Within GW (G₀W₀@PBEsol), tetragonal ZrTiO4 (I-4m2, no. 119) is found to have a calculated smallest direct gap of 4.125 eV. When ZrTiO4 (alloy, Pbcn) is measured, the band gap is 3.65 eV (diffuse reflectance at room temperature). tetragonal GeSi5 (I-4m2, no. 119) was studied in GGA-PBEsol, where its lattice constant a equals 3.869 Å, its lattice constant c equals 16.39 Å, its density equals 2.884 g/cm³, its mean distance to the nearest neighbour equals 2.362 Å, its shortest distance from Ge to its first shell of neighbours equals 2.388 Å and its longest distance from Ge to its first shell of neighbours equals 2.388 Å. monoclinic Sr2Mn3O5 (C2/m, no. 12) was studied in PBE+U, where its lattice constant a equals 5.491 Å, its lattice constant b equals 19.20 Å, its lattice constant c equals 3.398 Å and its β of the conventional cell equals 127.6 °. A two-dimensional structure of ZrHf3S8 was studied in GGA-PBE, where its electron affinity equals 5.19 eV. Within SevenNet-0 (machine-learned potential), a two-dimensional structure of SnSe is found to have a lowest optical phonon at the zone centre (negative if imaginary) of 37.69 cm⁻¹. Within GGA-PBE, reidite (ZrSiO4) (-1% equibiaxial strain in (001)) is found to have a strain normal to the (001) plane of 0.974 %. orthorhombic LiZrNbAg (Pmm2, no. 25) (lattice fixed to that of LiZrNbCu) was studied in GGA-PBE, where its density of states within about 0.2 eV of the Fermi level equals 0.844 states/eV per atom. tetragonal GeBiInS4 (I-4m2, no. 119) was studied in PET-OMat-S (machine-learned potential) (remark: without LO-TO splitting), where its highest zone-center phonon frequency equals 240 cm-1. Within GGA-PBEsol, monoclinic Pt2Pd2GeSi3 (Pm, no. 6) is found to have a density of states within about 0.2 eV of the Fermi level of 0.245 states/eV per atom. Within GGA-PBEsol, V2H (I41/amd) (-3% biaxial strain in the (001) plane) is found to have a density of states within about 0.4 eV of the Fermi level of 0.690 states/eV per atom and a mean in-plane stress, positive in tension of -14.16 GPa. Within PBE+D3(BJ), monoclinic IrPtS2Te2 (Cm, no. 8) (+1.5% equibiaxial strain in (001)) is found to have a lattice constant a of 11.87 Å, a lattice constant b of 3.831 Å, a lattice constant c of 6.523 Å, a density of 9.627 g/cm³, a mean distance to the nearest neighbour of 2.503 Å and a shortest distance from Te to its first shell of neighbours of 2.597 Å. Within DFT-LDA, monoclinic SiBr4 (P21/c, no. 14) (uniaxially strained by -0.75% along [001]) is found to have a calculated band gap of 3.68 eV. Within AM05, orthorhombic ScVGaAs (Pmn21, no. 31) (pressurized to 4 GPa) is found to have a calculated band gap of 0.00 eV. trigonal CaMgTe2 (P3m1, no. 156) (+2.4% equibiaxial strain in (0001)) was studied in PET-MAD-S 1.6 (machine-learned potential), where its volume equals 39.5 Å³/atom. trigonal TaW5N6 (P3m1, no. 156) was studied in r²SCAN, where its density of states within about 0.4 eV of the Fermi level equals 0.653 states/eV per atom. cubic Mg3ZnO4 (Pm-3m, no. 221) (uniaxially strained by +0.5% along [110]) was studied in GGA-PBE (remark: without LO-TO splitting), where its highest zone-center phonon frequency equals 508 cm-1. Within DFT-LDA, melonite (NiTe2) (-2% equibiaxial strain in (0001)) (remark: doubtful: the average over energy may be far from the value at the Fermi level itself, and can even change the other way) is found to have a density of states within about 0.2 eV of the Fermi level of 0.554 states/eV per atom. Within GGA-PBEsol, orthorhombic Ni5AgSn2 (Amm2, no. 38) is found to have a density of states within about 0.2 eV of the Fermi level of 0.618 states/eV per atom. Within GFN1-xTB (tight binding), monoclinic In2GaAlN4 (Cm, no. 8) (+0.8% equibiaxial strain in (001)) is found to have a volume of 14.9 Å³/atom. tetragonal LaBiAl2O6 (P4/nbm, no. 125) was studied in GGA-PBEsol, where its hole mass (harmonic mean over directions) equals 1.017 m_e, its highest zone-centre vibration of the computed cell equals 744.4 cm⁻¹ and its energy relative to the I-42m order equals 3.831 meV/atom. TiTaC2 (Pmmn) (+1.6% uniaxial strain along [100]) was studied in MACE-MPA-0 (machine-learned potential), where its energy relative to the unstrained cell equals 4.164 meV/atom and its uniaxial stress, positive in tension equals 7.777 GPa. Within PBE+U, inverse spinel Co2SnO4 (Imma, no. 74) is found to have a lattice constant a of 6.065 Å, a lattice constant b of 6.303 Å and a lattice constant c of 8.775 Å. Within GGA-PBEsol, orthorhombic HfZr2NbSi4 (Pmm2, no. 25) is found to have a density of 6.935 g/cm³, a mean distance to the nearest neighbour of 2.673 Å, a lattice constant a of 3.781 Å, a lattice constant b of 7.567 Å, a lattice constant c of 4.738 Å and a mean distance from the Nb site to its 12 nearest neighbours of 2.904 Å. Within GGA-PBE, orthorhombic Ni2CuSn (Amm2, no. 38) (pressurized to 6 GPa) is found to have a longest distance from Cu to its first shell of neighbours of 2.822 Å and a change in volume of -3.670 %.